When the yttrium nickel silicide YNi2Si3 (I4/mmm) is calculated with r2SCAN meta-GGA, the bulk modulus B is 141 GPa. When MgNi3In2 (Cmmm) is calculated with r2SCAN meta-GGA, the bulk modulus B is 122 GPa. We ran r2SCAN meta-GGA on the titanium cobalt germanide Ti6CoGe2 (P-62m) and found that its bulk modulus B is 139 GPa. We ran r2SCAN meta-GGA on the copper gallium germanide Cu6GaGe (P-6m2) and found that its bulk modulus B is 146 GPa. We ran r2SCAN meta-GGA on intermetallic Ca5Pt2In (I4/mcm) and found that its bulk modulus B is 42 GPa. We ran r2SCAN meta-GGA on Pd5Si (C2/m) and found that its bulk modulus B is 174 GPa. When intermetallic Ni5Ir (C2/m) is calculated with r2SCAN meta-GGA, the bulk modulus B is 236 GPa. When intermetallic Ba3CaAl8 (R3m) is calculated with r2SCAN meta-GGA, the bulk modulus B is 47 GPa. When intermetallic Sc3AuIn2 (P4/mmm) is calculated with r2SCAN meta-GGA, the bulk modulus B is 81 GPa. We ran r2SCAN meta-GGA on intermetallic MgRhZn2 (I4/mmm) and found that its bulk modulus B is 121 GPa. We ran r2SCAN meta-GGA on the zirconium rhodium nitride Zr3RhN (Cmcm) and found that its bulk modulus B is 171 GPa. When Sr3In3Al (C2/m) is calculated with r2SCAN meta-GGA, the bulk modulus B is 34 GPa. When beta-Cu2V2O7 (C2/c) is calculated with r2SCAN meta-GGA, the bulk modulus B is 80 GPa. When it is measured, the bulk modulus is 53.9 GPa (single crystal, single-crystal X-ray diffraction in helium). When YAg3Ti4O12 (Im-3) is calculated with r2SCAN meta-GGA, the bulk modulus B is 213 GPa. We ran r2SCAN meta-GGA on intermetallic MnPd6Al (P4/mmm) and found that its bulk modulus B is 171 GPa. When intermetallic Rh2FeSn (I4/mmm) is calculated with r2SCAN meta-GGA, the bulk modulus B is 200 GPa. When intermetallic Pd3CuZn2 (P4/mmm) is calculated with r2SCAN meta-GGA, the bulk modulus B is 165 GPa. We ran r2SCAN meta-GGA on Y2Zr2O5S2 (I4/mmm) and found that its bulk modulus B is 138 GPa. When Ti4AlC2As (P-6m2) is calculated with r2SCAN meta-GGA, the bulk modulus B is 157 GPa. When Ge3Si (P-4m2) is calculated with r2SCAN meta-GGA, the bulk modulus B is 78 GPa. When Cs2Ru(NO)(C2O4)Cl3 (P-1) is calculated with r2SCAN meta-GGA, the bulk modulus B is 14 GPa. When the gallium chromium iridium oxide GaCrIrO6 (P42nm) is calculated with r2SCAN+U, the bulk modulus B is 234 GPa. We ran r2SCAN meta-GGA on Sc2GaF9 (P-3m1) and found that its bulk modulus B is 107 GPa. We ran r2SCAN meta-GGA on Mn4Au2CN (P-3m1) and found that its bulk modulus B is 133 GPa.